{"compound": "calcium metatantalate", "space_group": "P4/mmm", "method": "HSE06 hybrid DFT", "calculated direct gap E_g,dir [eV]": 4.297}
{"compound": "ZrAl2Ga", "space_group": "I4/mmm", "system": "lattice fixed to that of ZrAl2Si", "method": "DFT-LDA", "D(E) averaged from about 0.2 eV below to about 0.2 eV above E_F [states/eV per atom]": 0.288, "⟨v_F⟩ [10⁵ m/s]": 6.952}
{"compound": "LaLuCu2O2Se2", "space_group": "P4mm", "system": "under uniaxial strain of -0.8% in the [100] direction", "method": "HSE06 hybrid DFT", "calculated direct gap E_g,dir [eV]": 2.129}
{"compound": "HfVSn", "space_group": "I4/mmm", "method": "PET-MAD-S 1.6 (machine-learned potential)", "average volume per atom [Å3/atom]": 19.3}
{"compound": "MnFe2Pt", "space_group": "R-3m", "system": "lattice fixed to that of MnFe2Ni", "method": "PBEsol+DMFT", "calculated E_g [eV]": 0.00}
{"compound": "Zn2Cd4Te5Se", "space_group": "Cm", "method": "DFT (PBEsol)", "CBM effective mass [mₑ]": 0.06}
{"compound": "Ga8AsN7", "space_group": "P3m1", "method": "DD-r²SCANH", "calculated E_g [eV]": 1.68}
{"compound": "LiTiPtTl", "space_group": "F-43m", "method": "PET-OMat-S (machine-learned potential)", "lowest ω_opt(Γ) (< 0 if imaginary) [1/cm]": 133.7, "Tr(κ_L)/3 at 300 K [W/(m·K)]": 3.860, "average κ_L at 300 K (isotopically pure) [W/(m·K)]": 3.881}
{"compound": "MgAg2TiSe4", "space_group": "I-4", "method": "r2SCAN meta-GGA", "direction-averaged optical dielectric constant": 7.315, "orientationally averaged refractive index in the long-wavelength limit": 2.705}
{"compound": "In3Al2GaP6", "space_group": "C2/m", "method": "HISS", "D(E) averaged from about 0.4 eV below to about 0.4 eV above E_F [states/eV per atom]": 0.338, "Γ-point frequency of the computational cell's topmost phonon branch [1/cm]": 296.3}
{"compound": "Na3NbSe4", "space_group": "I-43m", "method": "DFT (PBEsol)", "E_Hill [GPa]": 9.54, "Poisson's ratio from the Hill-averaged bulk and shear moduli": 0.430}
{"compound": "NiAs-type aluminum arsenide", "space_group": "P6_3/mmc", "method": "HSE06 hybrid DFT", "remark": "without LO-TO splitting", "maximum zone-center phonon frequency (no LO-TO splitting) [1/cm]": 414, "expt.": "AlAs (zinc blende, F-43m): highest zone-centre phonon = 363 cm⁻¹ (Raman)"}
{"compound": "rhombohedral tungsten disulfide", "method": "HSE06+D3", "calculated E_g [eV]": 1.72, "expt.": "optical gap = 2.07 eV (3R)"}
{"compound": "Ge2C", "space_group": "I-4m2", "method": "r2SCAN meta-GGA", "enthalpy of formation [eV/atom]": 0.52}
{"compound": "SrEuPt2Ge6", "space_group": "Amm2", "method": "MS-PBEl", "enthalpy of formation [eV/atom]": -0.71}
{"compound": "Cu4SnSiS6", "space_group": "Cm", "method": "HSE06 hybrid DFT", "calculated E_g [eV]": 1.54, "expt.": "Cu2Sn0.5Si0.5S3 (alloy, Cc): band gap = 1.4 eV"}
{"compound": "Be3ZnSeTe3", "space_group": "R3m", "method": "r²SCAN+D3(BJ)-ATM", "average volume per atom [Å3/atom]": 22.4}
{"compound": "RbBa2TaO5", "space_group": "Immm", "system": "(010) in-plane biaxial strain of -1.6%", "method": "DFT-LDA", "calculated E_g [eV]": 3.29}
{"compound": "SrPb2Bi", "space_group": "P4/mmm", "system": "(110) in-plane biaxial strain of +1.6%", "method": "DFT-LDA", "average volume per atom [Å3/atom]": 30.1}
{"compound": "CuZrSn", "space_group": "P6_3mc", "method": "DFT (PBEsol)", "lowest ω_opt(Γ) (< 0 if imaginary) [1/cm]": 89.95, "ab-plane electron-phonon resistivity at 300 K [μΩ cm]": 111.4, "ρ_ph(300 K) along c [μΩ cm]": 22.93, "dimensionless electron–phonon coupling λ_el-ph": 0.344, "300 K electron mean free path [nm]": 5.717}
{"compound": "ZrSn2C3", "space_group": "Imm2", "method": "DFT (PBEsol)", "calculated density [g/cc]": 6.268, "average nearest-neighbor distance [angstrom]": 2.184, "cell length a [angstrom]": 3.566, "length of lattice vector b [angstrom]": 10.76, "length of lattice vector c [angstrom]": 5.034, "⟨d⟩ from the Sn site to its 4 NNs [angstrom]": 2.190}
{"compound": "Sr2Al3Zn", "space_group": "R-3m", "method": "rSCAN", "calculated E_g [eV]": 0.00}
{"compound": "Li3AsSe3S", "space_group": "Cm", "method": "BEEF-vdW", "average volume per atom [Å3/atom]": 23.5}
{"compound": "spinel silicon nitride", "system": "under uniaxial strain of +0.8% in the [001] direction", "method": "DFT-LDA", "energy relative to the unstrained structure [meV/atom]": 0.655, "tension-positive uniaxial stress [GPa]": 3.583}
{"compound": "NbIr2Ga", "space_group": "I4/mmm", "method": "r2SCAN meta-GGA", "remark": "without LO-TO splitting", "maximum zone-center phonon frequency (no LO-TO splitting) [1/cm]": 231}
{"compound": "zinc-blende InP", "space_group": "F-43m", "system": "+3.6% shear strain between [001] and [110]", "method": "Vashishta (force field)", "remark": "without LO-TO splitting", "maximum zone-center phonon frequency (no LO-TO splitting) [1/cm]": 323, "expt.": "unstrained InP (zinc blende (B3), F-43m): highest zone-centre phonon = 306.9 cm⁻¹ (confocal micro-Raman)"}
{"compound": "hafnium oxide", "space_group": "Pa-3", "method": "r2SCAN meta-GGA", "remark": "without LO-TO splitting", "maximum zone-center phonon frequency (no LO-TO splitting) [1/cm]": 698, "expt.": "HfO2 (monoclinic, P21/c): highest zone-centre phonon = 774 cm⁻¹ (highest Raman-active mode, Raman spectroscopy)"}
{"compound": "Y2In2AlN5", "space_group": "R-3m", "method": "DFT (PBEsol)", "lowest ω_opt(Γ) (< 0 if imaginary) [1/cm]": 76.57}
{"compound": "4H-SiC", "space_group": "P63mc", "system": "+1.5% biaxial strain in the (10-10) plane", "method": "r2SCAN meta-GGA", "average volume per atom [Å3/atom]": 10.6, "expt.": "unstrained SiC (R3m): volume = 10.35 Å³/atom (diffraction)"}
{"compound": "Li2MgSnSe4", "space_group": "P2/m", "method": "r2SCAN meta-GGA", "enthalpy of formation [eV/atom]": -1.05}
{"compound": "SnGe2STe2", "space_group": "P3m1", "system": "under 4 GPa pressure", "method": "r2SCAN meta-GGA", "cell length a [angstrom]": 4.087, "length of lattice vector c [angstrom]": 10.26, "calculated density [g/cc]": 6.168, "average nearest-neighbor distance [angstrom]": 2.761, "shortest Ge–X distance (X in the first shell) [angstrom]": 2.792, "d_max from Ge to its first coordination shell [angstrom]": 3.095}
{"compound": "CdCu2ZnO4", "space_group": "P-42m", "method": "MACE-MPA-0 (machine-learned potential)", "K_0 [GPa]": 92}